Calculated properties

Compound; Space group; Case; lab value; Theory; Remark; Largest spin moment on one atom [μB]
LiFePO4; Pnma; -3% biaxial strain in the (001) plane; unstrained LiFePO4 (olivine, orthorhombic, Pnma): ordered moment = 4.09 μB (for Fe, quoted from earlier work); LDA+U; not the ground state; 3.637
monoclinic CrF2; P21/c; biaxial ε_∥ = +2.4%, (100) plane; unstrained CrF2 (monoclinic distorted rutile, P21/c): ordered moment = 3.6 μB (for Cr, neutron powder diffraction); LDA (VWN)+U; -; 3.366
La3MnAl2O9; P4/mmm; -; -; GGA-PBEsol; -; 3.369
O3-type CrNaS2; -; -; ordered moment = 3 μB (O3-type layered, rhombohedral, for Cr, quoted experimental value); LDA; -; 3.064